DFT results

According to PBE+D3(BJ), Ta substituting for Sn in SnSSe (P-3m1) (12.5% Ta) has a lattice parameter a of 3.752 Å, a c-axis length of 11.76 Å, an average bond length at the dopant site (6 nearest neighbors) of 2.550 Å and a per-atom volume change ΔV/V_0 of -0.105 %. According to r²SCAN, Nb_Al in B2 AlRu (dopant: Nb, 6.25%) has a lattice parameter a of 2.995 Å, an average bond length at the dopant site (8 nearest neighbors) of 2.624 Å and a per-atom volume change ΔV/V_0 of 1.323 %. At the r²SCAN level, K_Na (site 2 of 2) in Na2PS3 (C2/m) (1 in every 12 substituted) shows a lattice parameter a of 6.774 Å, a unit-cell edge length b of 11.27 Å, a c-axis length of 7.660 Å, an average bond length at the dopant site (6 nearest neighbors) of 3.045 Å and a per-atom volume change ΔV/V_0 of 2.861 %. According to GGA-PBE, Li_Fe in Cu2FeGeS4 (Fmm2) (1 in every 4 substituted) has a lattice parameter a of 7.572 Å, a unit-cell edge length b of 7.549 Å, a c-axis length of 10.62 Å, an average bond length at the dopant site (4 nearest neighbors) of 2.393 Å and a per-atom volume change ΔV/V_0 of 0.369 %. According to GGA-PBEsol, Zn substituting for Cu in YCu2Er (Fm-3m) (1 in 16) (remark: doubtful) has a lattice parameter a of 6.836 Å, an average bond length at the dopant site (8 nearest neighbors) of 2.993 Å and a per-atom volume change ΔV/V_0 of 0.495 %. At the r²SCAN level, Sr2H3NSe6 (P-62m) shows a lattice parameter a of 8.342 Å, a c-axis length of 4.381 Å, a D_calc of 4.190 g/cm3, an average distance from each atom to its closest neighbor of 1.891 Å and a mean Sr–neighbor distance (15 nearest neighbors) of 3.445 Å. At the GGA-PBEsol level, N_C (site 1 of 4) in ordered Ge0.25Si0.75C (P3m1) (1 in every 16 substituted) shows a lattice parameter a of 3.122 Å, a c-axis length of 10.18 Å, an average bond length at the dopant site (4 nearest neighbors) of 1.932 Å and a per-atom volume change ΔV/V_0 of -0.482 %. According to GGA-PBEsol, CoNi2 (C2/m) has a lattice parameter a of 12.71 Å, a unit-cell edge length b of 2.443 Å, a c-axis length of 4.251 Å, a D_calc of 9.411 g/cm3, an average distance from each atom to its closest neighbor of 2.427 Å and an angle β between the conventional lattice vectors a and c of 109.5 degrees. According to GGA-PBEsol, Bi_Ti in rocksalt TiC (1 in every 16 substituted) has a lattice parameter a of 4.346 Å, an average bond length at the dopant site (6 nearest neighbors) of 2.286 Å and a per-atom volume change ΔV/V_0 of 3.675 %. At the GGA-PBEsol level, Si_B in calcite-type ScBO3 (1 in every 8 substituted) shows a lattice parameter a of 4.812 Å, a c-axis length of 15.07 Å, an average bond length at the dopant site (3 nearest neighbors) of 1.650 Å and a per-atom volume change ΔV/V_0 of 0.995 %. According to GGA-PBEsol, Ge_Al (next to 4 Al and 8 Pt) in Pt5Al3 (Pbam) (1 in every 12 substituted) has a lattice parameter a of 5.437 Å, a unit-cell edge length b of 10.76 Å, a c-axis length of 3.950 Å, an average bond length at the dopant site (12 nearest neighbors) of 2.749 Å and a per-atom volume change ΔV/V_0 of 0.456 %. According to LDA, zinc-blende ZnSe (F-43m) has a lattice parameter a of 5.556 Å, a D_calc of 5.590 g/cm3, an average distance from each atom to its closest neighbor of 2.406 Å and a min. internuclear distance of 2.406 Å. When ZnSe (F-43m) is measured, a = 5.67 Å (298 K) and the density is 5.27 g/cm³ (300 K). According to GGA-PBEsol, KPd2O3 (R-3m) has a lattice parameter a of 6.128 Å and a c-axis length of 18.19 Å. Measurements on it find a = 6.073, c = 18.777 Å (293 K, diffraction). According to GGA-PBE, Mn3BiO8 (R-3m) has a lattice parameter a of 5.718 Å and a c-axis length of 16.61 Å. According to GGA-PBE, Pb_In (3-fold site) in In3Na5O4 (Pmm2) (dopant: Pb, 11.1%) has a lattice parameter a of 3.653 Å, a unit-cell edge length b of 7.512 Å, a c-axis length of 8.312 Å, an average bond length at the dopant site (2 nearest neighbors) of 2.518 Å and a per-atom volume change ΔV/V_0 of 1.392 %. At the GGA-PBE level, Co2Cu2Al (I4/mmm) shows a lattice parameter a of 2.831 Å, a c-axis length of 14.54 Å, a D_calc of 7.753 g/cm3, an average distance from each atom to its closest neighbor of 2.464 Å and a min. internuclear distance of 2.455 Å. According to GGA-PBE, C_N (next to 1 Ge and 3 Zn) in ZnGeN2 (P3m1) (1 in every 18 substituted) has a lattice parameter a of 3.211 Å, a c-axis length of 5.382 Å, an average bond length at the dopant site (4 nearest neighbors) of 1.942 Å and a per-atom volume change ΔV/V_0 of 0.284 %. At the r²SCAN level, P_Ge (site 2 of 3) in SnSi5C3Ge3 (Cm) (dopant: P, 16.7%) shows a lattice parameter a of 18.90 Å, a unit-cell edge length b of 3.529 Å, a c-axis length of 6.147 Å, an average bond length at the dopant site (4 nearest neighbors) of 2.382 Å and a per-atom volume change ΔV/V_0 of -0.751 %. At the LDA level, ordered Ta0.5Nb0.5As0.5P0.5 (Imm2) shows a lattice parameter a of 3.332 Å, a unit-cell edge length b of 3.388 Å and a c-axis length of 11.39 Å. At the GGA-PBEsol level, Lu_La (next to 2 In, 2 La, 12 Ru and 4 Si) in La2Ru6InSi3 (Pmm2) (1 in every 4 substituted) shows a lattice parameter a of 3.678 Å, a unit-cell edge length b of 5.552 Å, a c-axis length of 10.03 Å, an average bond length at the dopant site (20 nearest neighbors) of 3.432 Å and a per-atom volume change ΔV/V_0 of -1.601 %. At the PBE+D3(BJ) level, Hf2ZrS6 (C2/m) shows a lattice parameter a of 13.08 Å, a unit-cell edge length b of 3.616 Å, a c-axis length of 8.496 Å, a D_calc of 5.457 g/cm3, an average distance from each atom to its closest neighbor of 2.542 Å and an angle β between the conventional lattice vectors a and c of 103.9 degrees. At the GGA-PBE level, Zn_Al in In2AlAsSb2 (Imm2) (doped at 1 in 5, biaxially strained by -4.5% in the (001) plane (tetragonal {001})) shows a lattice parameter a of 4.270 Å, a unit-cell edge length b of 4.308 Å, a c-axis length of 19.91 Å, an average bond length at the dopant site (4 nearest neighbors) of 2.578 Å and a per-atom volume change ΔV/V_0 of -0.025 %. At the GGA-PBE level, Nb_Hf in ordered Hf0.2Zr0.8O2 (I4/m) (1 in every 4 substituted) shows a lattice parameter a of 8.079 Å, a c-axis length of 5.106 Å, an average bond length at the dopant site (8 nearest neighbors) of 2.188 Å and a per-atom volume change ΔV/V_0 of -0.221 %. According to LDA, Mg2ZnO3 (P2/m) has a lattice parameter a of 5.122 Å, a unit-cell edge length b of 2.962 Å and a c-axis length of 7.243 Å.